{"formula": "trigonal TiTa5C6", "sg": "P-3m1", "xc": "r2SCAN", "cell volume per atom [Å^3/atom]": 11.0}
{"formula": "hexagonal gadolinium oxide", "measured": "Gd2O3 (Ia-3): volume 15.70 Å³/atom (diffraction)", "xc": "rigid-ion Morse (force field)", "cell volume per atom [Å^3/atom]": 14.9}
{"formula": "Ca2BiNbO6", "sg": "P4/mmm", "xc": "SevenNet-0 (machine-learned potential)", "cell volume per atom [Å^3/atom]": 15.1}
{"formula": "orthorhombic CoSi (cobalt monosilicide)", "sg": "Pnma", "xc": "SevenNet-l3i5 (machine-learned potential)", "cell volume per atom [Å^3/atom]": 11.6}
{"formula": "monoclinic CoPt2NiSi4", "sg": "Pm", "xc": "MACE-MPA-0 (machine-learned potential)", "cell volume per atom [Å^3/atom]": 13.6}
{"formula": "cubic Na3AsSe3", "sg": "P213", "case": "under biaxial strain of -2.4% in the (001) plane", "xc": "PET-MAD-S 1.6 (machine-learned potential)", "cell volume per atom [Å^3/atom]": 24.5}
{"formula": "cubic Cu2O (cuprous oxide)", "sg": "Pn-3m", "measured": "volume 12.96 Å³/atom (diffraction)", "xc": "PET-OMAD-S (machine-learned potential)", "cell volume per atom [Å^3/atom]": 12.6}
{"formula": "tetragonal Pb2FeNbO6", "sg": "P4/mmm", "case": "under biaxial strain of -0.8% in the (001) plane", "xc": "PBEsol", "remark": "doubtful", "cell volume per atom [Å^3/atom]": 12.3}
{"formula": "rhombohedral InF3 (indium fluoride)", "sg": "R-3c", "case": "P = 4 GPa", "measured": "InF3 (R-3c) at ambient pressure: volume 15.19 Å³/atom (diffraction)", "xc": "PET-OMAD-S (machine-learned potential)", "cell volume per atom [Å^3/atom]": 13.2}
{"formula": "Pt2GeSi", "sg": "Pmc21", "xc": "MACE-MPA-0 (machine-learned potential)", "cell volume per atom [Å^3/atom]": 16.0}
{"formula": "rhombohedral ordered Mg0.5Cd0.5Al0.5Ga1.5O4", "sg": "R3m", "xc": "PBEsol", "cell volume per atom [Å^3/atom]": 10.8}
{"formula": "tetragonal YGaAl2N4", "sg": "P-42m", "xc": "PET-OMAD-S (machine-learned potential)", "cell volume per atom [Å^3/atom]": 12.4}